DFT results

| Formula | Space group | System | Method | Remark | Theoretical band gap [eV] | measured |
|---|---|---|---|---|---|---|
| tetragonal YFe5 | I4mm | - | r2SCAN meta-GGA | - | 0.0 | - |
| Nb3P4 | P21/c | - | r²SCAN+rVV10 | - | 0.0 | - |
| Sc2Si | P4/mbm | - | r2SCAN meta-GGA | - | 0.0 | - |
| tetragonal CoIr | I41/amd | - | r2SCAN meta-GGA | - | 0.0 | - |
| cubic NbV2In | Fm-3m | - | r2SCAN meta-GGA | - | 0.7 | - |
| Mg3Rh2H12 | Pn-3 | - | HSE06 hybrid DFT | - | 3.6 | - |
| triclinic W4Sb2Se11 | P1 | - | r²SCAN+rVV10 | - | 1.3 | - |
| hexagonal lithium astatide | P63/mmc | - | r²SCAN+rVV10 | - | 3.5 | - |
| CuCoSe2 | P63mc | - | r²SCAN+rVV10 | - | 0.0 | - |
| cubic Sr3PbTe4 | Pm-3m | start: r²SCAN | GW (G0W0@r²SCAN) | - | 2.2 | - |
| rhombohedral silicon telluride | R-3 | - | rev-vdW-DF2 | - | 1.3 | Si2Te3 (hexagonal, P-31c): band gap = 1.89 eV |
| BaSb2Te4 | Pnma | no spin | HSEsol | - | 0.5 | - |
| monoclinic Tm2GeTe4 | P2/c | - | r²SCAN+rVV10 | 4f levels left out | 0.7 | - |
| hexagonal U2NiIr3 | P63/mmc | - | r2SCAN meta-GGA | - | 0.0 | - |
| rhombohedral Na4Fe2Mo3O14 | R3m | - | r²SCAN+U | - | 2.3 | - |
| Rb2AgNbS4 | Fddd | - | HSEsol | - | 3.1 | - |
| tetragonal thorium oxytelluride | P4/nmm | - | HSE06 hybrid DFT | - | 0.9 | optical gap = 1.45 eV (at an unstated temperature, by optical absorption, on a single crystal) |
| orthorhombic NiRuCuZn3 | Amm2 | - | r2SCAN meta-GGA | - | 0.0 | - |
| Ba2V3(PF6)F18 | R3 | no spin | HSE06 hybrid DFT | - | 5.0 | - |
| HfSnSe3 | Pnma | - | r2SCAN meta-GGA | - | 1.1 | - |
| orthorhombic Ni2PtO4 | Cmmm | - | HSE06 hybrid DFT | - | 3.9 | - |
| MgWAg2 | Pmma | no spin | r2SCAN meta-GGA | - | 0.0 | - |
| hexagonal ErMn2 | P63/mmc | - | r2SCAN meta-GGA | 4f levels left out | 0.0 | - |
| orthorhombic boron nitride | Amm2 | - | HSE06 hybrid DFT | - | 2.9 | BN (hexagonal, P63/mmc): band gap = 5.9 eV |